First-principles data

monoclinic Hf₂Ta₃As₄ (space group No. 8); PBEsol; atomic volume 19.1 Å³/atom
monoclinic Cu₂SiSeS₂ (space group No. 9); PET-OMAD-S (machine-learned potential); atomic volume 18.0 Å³/atom
trigonal VMoP₂ (space group No. 156); PET-MAD-S 1.6 (machine-learned potential); atomic volume 13.8 Å³/atom
orthorhombic Sc₂MnZn (space group No. 65), ferromagnetic alignment; PBEsol; atomic volume 17.0 Å³/atom
hexagonal TiAl₂ (space group No. 181); PBEsol; atomic volume 16.5 Å³/atom [experiment: TiAl2 (Cmmm): volume 16.09 Å³/atom (diffraction)]
AsS (space group P63mc); SCAN+rVV10; atomic volume 23.5 Å³/atom [experiment: AsS (P21/c): volume 24.99 Å³/atom (293 K, diffraction)]
CoIn3 (space group P42/mnm); PBEsol; atomic volume 20.1 Å³/atom [experiment: volume 20.68 Å³/atom (diffraction)]
UFeSe3 (space group Cmcm); PBEsol; atomic volume 18.3 Å³/atom
orthorhombic LaYAl₂O₆ (space group No. 44); PBEsol; atomic volume 10.5 Å³/atom
tetragonal Ta₅WCo₄ (space group No. 123), at 3 gigapascals; HSE06; atomic volume 14.3 Å³/atom
Ti4CoCu (space group P4/mmm); PET-OMat-S (machine-learned potential); atomic volume 14.9 Å³/atom
tetragonal Y₂SiCrO₈ (space group No. 82), at 6 gigapascals; PET-MAD-S 1.6 (machine-learned potential); atomic volume 11.0 Å³/atom
hexagonal Ti₃Co₃GeSi₂ (space group No. 174), uniaxially strained by +1.5% along [0001]; SevenNet-0 (machine-learned potential); atomic volume 13.3 Å³/atom
HfZr2TiTe8 (space group P2/m), at 2 GPa; r2SCAN+D3(BJ); atomic volume 28.0 Å³/atom
orthorhombic C₄H₆O₂ (space group No. 43); r2SCAN+D3(BJ); atomic volume 9.0 Å³/atom
Ta2Co2Al (space group P4/mbm); r2SCAN; atomic volume 14.2 Å³/atom
triclinic Ba₃SrAu₂O (space group No. 1); PBEsol; atomic volume 31.2 Å³/atom
La3CuZrS7 (space group P63), -2.4% biaxial strain in the (10-10) plane; PET-MAD-S 1.6 (machine-learned potential) (remark: doubtful); atomic volume 23.5 Å³/atom
orthorhombic Zn₃Hg₂S₄Te (space group No. 44), +1.6% (001) biaxial strain; r2SCAN; atomic volume 23.9 Å³/atom
tetragonal Ag₂CdSiTe₄ (space group No. 82); HSE06; atomic volume 31.7 Å³/atom
As2S3O2 (space group C2/c); r2SCAN+D3(BJ); atomic volume 19.4 Å³/atom
trigonal In₇GaSb₅As₃ (space group No. 156); r2SCAN; atomic volume 32.0 Å³/atom
monoclinic ordered Ga₀.₄Al₀.₆P (space group No. 8), uniaxially strained by +0.75% along [100]; PBEsol; atomic volume 20.4 Å³/atom
zvyagintsevite (Pd₃Pb); EAM (force field); atomic volume 18.2 Å³/atom [experiment: volume 16.16 Å³/atom (diffraction)]